Fe3(SO4)4·14H2O (P-1): theory against experiment

Density
- calculated, r²SCAN+rVV10: 2.3 g/cm³
- calculated, r²SCAN+U+rVV10: 2.28 g/cm³
- experiment: 2.1 g/cm³ (roemerite)

Volume
- calculated, r²SCAN+rVV10: 8.93 Å³/atom
- calculated, r²SCAN+U+rVV10: 9 Å³/atom
- experiment: 9.45 Å³/atom (diffraction)